Computed values

Within GGA-PBEsol, PtGe4 (P3_121) (remark: doubtful: the average over energy may be far from the value at the Fermi level itself, and can even change the other way) is found to have a DOS within ~0.4 eV of EF of 0.270 states/eV per atom. Li2AlGaTe4 (Pc) was studied in GGA-PBEsol (remark: doubtful), where its conduction-band effective mass equals 0.48 m_0. PbSe (lead selenide) (R3m) was studied in DFT-LDA, where its calculated energy gap equals 1.26 eV. Measurements on PbSe (phase not stated) find a band gap of 0.26 eV (300 K, thermal band gap). Within LDA+SOC, Fe3Pt2Co5 (P4/mmm) is found to have a maximum local spin moment of 2.598 μ_B and a largest orbital moment magnitude on any atom of 0.081 μ_B. Mg2Sc2MnS6 (C2/m) was studied in GGA-PBEsol (remark: doubtful: the gap is so narrow that the bands may be inverted), where its conduction-band effective mass equals 0.53 m_0. SnMo3SSe7 (Pm) was studied in rev-vdW-DF2, where its atomic volume equals 21.6 Å³/atom. Fe2Co2Pd3 (R3m) was studied in MACE-MPA-0 (machine-learned potential) (remark: without LO-TO splitting), where its top zone-centre optical mode equals 248 cm^-1. Within DFT-LDA, TiZnIn (P6_3/mmc) is found to have a lowest q = 0 optical phonon frequency ν_opt (minus sign if imaginary) of 47.83 cm^-1. Within GW (G0W0@HSE06), Pb3SeTe2 (I4/mmm) is found to have a calculated energy gap of 0.83 eV. Within r²SCAN, Mg5Pt3 (Cmmm) is found to have a calculated energy gap of 0.00 eV. Within HSE, γ-molybdenum monocarbide is found to have an atomic volume of 10.1 Å³/atom. Within r²SCAN+rVV10, SnGe8C (R3m) (remark: doubtful: the k-mesh, or the interpolation on it, may be too coarse) is found to have a DOS within ~0.2 eV of EF of 0.078 states/eV per atom. Within PET-OMAD-S (machine-learned potential), In5BP6 (C2/m) (under 20 GPa) is found to have an atomic volume of 15.8 Å³/atom. Si (Cmcm) was studied in rev-vdW-DF2, where its calculated energy gap equals 0.00 eV. When Si (diamond structure, Fd-3m) is measured, the band gap is 1.12 eV. In3Te4 (R-3m) (+1.6% [1-100] uniaxial strain, lateral dimensions fixed) was studied in r²SCAN+D3(BJ), where its DOS within ~0.2 eV of EF equals 0.195 states/eV per atom, its ΔE vs. the undeformed cell equals 1.815 meV/atom and its σ_uniaxial (tensile > 0) equals 1.133 GPa. PdSiS4 (P2/m) was studied in rev-vdW-DF2, where its calculated min. direct gap equals 0.700 eV. Ti2CuAl3 (P6_3/mmc) was studied in r²SCAN, where its DOS within ~0.4 eV of EF equals 0.533 states/eV per atom, its spin polarization P close to the Fermi level equals -32.05 % and its maximum local spin moment equals 0.728 μ_B. Within MVS, SrHOF (P6_3mc) (applied [1-100]–[11-20] shear of +1.5%) is found to have a calculated energy gap of 5.66 eV. TaP (P63mc) was studied in HSE, where its calculated energy gap equals 0.00 eV. In the lab, TaP (I41md) shows a band gap of 0 eV (metallic, no gap). LuTaSe4 (P2/c) was studied in HSE, where its calculated min. direct gap equals 1.233 eV. Rb3ReO4 (Imm2) (uniaxially strained by +2.4% along [001]) was studied in r²SCAN0, where its reflectance at 589 nm equals 7.953 %, its refractive index at a wavelength of 589 nm equals 1.786, its imaginary part of the refractive index at 589 nm equals 0.000, its refractive index at a wavelength of 193 nm equals 2.070 and its imaginary part of the refractive index at 193 nm equals 0.288. Within HSE, Sr8SnPbO12 (R-3) (+2% [11-20] uniaxial strain, lateral dimensions fixed) is found to have a calculated min. direct gap of 3.822 eV and a median energy of optical transitions of 9.790 eV. Within DD-RSH-CAM, AlVO4 (aluminum vanadate) (Cmcm) is found to have a calculated min. direct gap of 6.529 eV. Within DFT-LDA, LaPtSbO6 (P312) (remark: doubtful) is found to have a directionally averaged hole effective mass (harmonic mean) of 2.377 m_0. Within SevenNet-l3i5 (machine-learned potential), PuAl2 (P6/mmm) (remark: not the ground state) is found to have an atomic volume of 20.8 Å³/atom. MgMoN2 (P6_3/mmc) was studied in GGA-PBEsol, where its atomic volume equals 9.5 Å³/atom. Measurements on MgMoN2 (P63/mmc) find a volume of 9.68 Å³/atom (298 K, diffraction). Within HSE06@PBE, K6ZnCdH10 (I-42m) (+2% biaxial strain in the (001) plane, other dimensions held) is found to have a calculated min. direct gap of 4.698 eV. PtRuNiSi3 (Pm) was studied in GGA-PBEsol, where its DOS within ~0.4 eV of EF equals 0.303 states/eV per atom. Within DFT-LDA, RuRhCo (Pmm2) is found to have a DOS within ~0.2 eV of EF of 1.480 states/eV per atom, a spin polarization P close to the Fermi level of -6.14 % and a maximum local spin moment of 1.405 μ_B. Within SCAN, WRuIr2O8 (Cmm2) (+3% uniaxial strain along [100]) is found to have a DOS within ~0.4 eV of EF of 0.438 states/eV per atom. Within HSE, LiAuH2S2 (Pm) (at 6 GPa) is found to have a calculated energy gap of 1.93 eV. Within SevenNet-0+D3(BJ) (machine-learned potential), ilmenite-type zinc metagermanate (R-3) (applied [0001]–[1-100] shear of +2.25%) is found to have a ΔE vs. the undeformed cell of 0.317 meV/atom and a shear stress of 0.452 GPa.